Computed values

According to r2SCAN, the (010) face of GaAl₂P₃ (Imm2) (thickness t = 11.6 Å) has a computed lowest direct bandgap of 2.066 eV. According to PBE+D3(BJ), CdSnGe₂Te₂ (R3m) has a lattice parameter a of 4.191 Å, a unit-cell parameter c of 35.63 Å, a crystal density of 5.806 g/cm³, an average nearest-neighbor distance of 2.690 Å and an avg. interlayer spacing of 11.88 Å. According to PBE+D3(BJ), Nb substituting for Hf in HfSnS3Se (P3m1) (1 in 4) (remark: doubtful) has a total spin magnetic moment of the cell of 0.465 Bohr magnetons and a maximum local spin moment of 0.269 Bohr magnetons. According to PBE, Zn₁₅P₂S₁₃ (P1) (closely spaced impurity pair) (remark: doubtful) has a total spin magnetic moment of the cell of 0.109 Bohr magnetons, a maximum local spin moment of 0.020 Bohr magnetons and an energy change ΔE on forming the pair from isolated defects of -0.517 eV. According to PBEsol, bct Sn (I4/mmm) has a N(E) within ~0.4 eV of EF of 0.529 states/eV per atom. According to r2SCAN, Ba6SnSiO10 (I-42m) has an E_form of -2.83 eV per atom. According to PET-OMAD-S (machine-learned potential), Nᵢ[0] in Ti₂CO (R3̄m) (relative to the pure elements, supercell of 28 atoms) has a formation energy of 2.01 eV. At the MACE-MPA-0 (machine-learned potential) level, HfSnSi₂O₈ (P1) shows an atomic volume of 19.3 Å3/atom. At the SevenNet-0 (machine-learned potential) level, A15 V₃Si shows an E_form of -0.47 eV per atom. Measurements on it find a formation enthalpy of -163 kJ/mol, or -0.423 eV per atom (give or take 0.018, at 298.15 K, by fluorine combustion calorimetry). According to r2SCAN, the (100) surface of TaAs2 (C2/m) (12.2 Å film) has an average nearest-neighbor distance of 2.607 Å, an extent of the slab's atomic coordinates along the surface normal of 10.81 Å and a minimum nearest-neighbour distance of 2.502 Å. At the SevenNet-0 (machine-learned potential) level, Ge_{Si} in CaMnSi (P4/nmm) (sublattice concentration 1/8) shows a substitution energy E_sub of -0.01 eV. At the PBE level, Ga substituting for Si in SiGe11 (P3m1) (1 in 4) shows a lattice parameter a of 4.040 Å, a unit-cell parameter c of 19.99 Å, an average distance from the dopant site to its 4 nearest neighbors of 2.464 Å and a change in average atomic volume of -0.207 %. At the PBEsol level, the (001) face of B20 MnGe (thickness t = 9.5 Å) shows a N(E) within ~0.2 eV of EF of 0.686 states/eV per atom, a DOS spin polarization near EF of -19.06 % and a maximum local spin moment of 3.122 Bohr magnetons. At the r2SCAN+rVV10 level, Ga_{Ge} in TaTi₃Si₃Ge (Pmm2) (sublattice concentration 1/4) shows a N(E) within ~0.4 eV of EF of 0.531 states/eV per atom. At the GLLB-SC level, ZnSiN₂ (R3m) shows a direction-averaged hole mass mh (harmonic mean) of 0.736 m_e. At the PET-OMAD-S (machine-learned potential) level, the (112̄0) face of HgMg₃S₃Se (P3m1) (thickness t = 8.3 Å) shows a surface energy σ of 0.44 J/m2. According to MACE-MPA-0 (machine-learned potential), a neutral Se vacancy (next to 2 Bi and 4 Sb) in a sheet of Bi3Sb3Se4Te5 (30-atom cell, from the pure elements) has a formation energy of 1.38 eV. According to r2SCAN, ordered Mg₀.₅Zn₀.₅Se (P3m1) has a computed band gap of 2.24 eV. According to PBEsol, Sc substituting for Hf in Hf2Ag (I4/mmm) (25% Sc) has a N(E) within ~0.4 eV of EF of 0.620 states/eV per atom. According to LDA, the (100) surface of HfCoNiSi2 (P4/nmm) (7.4 Å film) has a computed band gap of 0.00 eV. At the r2SCAN level, a sheet of GeCrTe3 (R-3) (1 layer) shows a net magnetization of 0.60 Bohr magnetons per atom. According to r2SCAN+rVV10, B3 MgO has a computed lowest direct bandgap of 4.419 eV. When MgO (cubic, Fm-3m) is measured, the band gap is 7.5 eV. According to rev-vdW-DF2, a sheet of GeSb₂Te₄ (R3m) (layer count 1) (remark: doubtful) has an electron affinity (EA) of 4.93 eV. According to optB88-vdW, V_{Ir}[0] in IrPt (R3̄m) (Pt-rich environment, 32 atoms per supercell) (remark: doubtful: it includes the strain energy of another functional's geometry) has a formation energy of 1.12 eV.